MACE-MPA-0 (machine-learned potential) run on LaAu2AgGa2 in P-3m1, no. 164 (remark: without LO-TO splitting) finished: top optical phonon = 155 cm⁻¹
r²SCAN run on HfCdGa2 in P4/mmm, no. 123 (remark: without LO-TO splitting) finished: top optical phonon = 195 cm⁻¹
PET-MAD-S 1.6 (machine-learned potential) run on Ga2Al2PSb3 in Pmm2, no. 25 (remark: without LO-TO splitting) finished: top optical phonon = 398 cm⁻¹
r²SCAN run on Ge5SiN8 in F-43m, no. 216, -1.5% biaxial strain in the (111) plane (remark: without LO-TO splitting) finished: top optical phonon = 920 cm⁻¹
GAM run on Ru2CuAl in Fm-3m, no. 225 (remark: without LO-TO splitting) finished: top optical phonon = 353 cm⁻¹
HSE run on AuCuIn2O4 in P-6m2, no. 187, at 4 GPa (remark: without LO-TO splitting) finished: top optical phonon = 736 cm⁻¹
r²SCAN+D3(BJ) run on CdI2-type SiS2 in P-3m1, +1.5% uniaxial strain along [11-20] (remark: without LO-TO splitting) finished: top optical phonon = 572 cm⁻¹ [lab value: unstrained SiS2 (bulk chain structure of edge-sharing tetrahedra, Ibam): highest zone-centre phonon = 630 cm⁻¹ (Raman)]
HSE run on HfFe5 in F-43m, no. 216 (remark: without LO-TO splitting) finished: top optical phonon = 387 cm⁻¹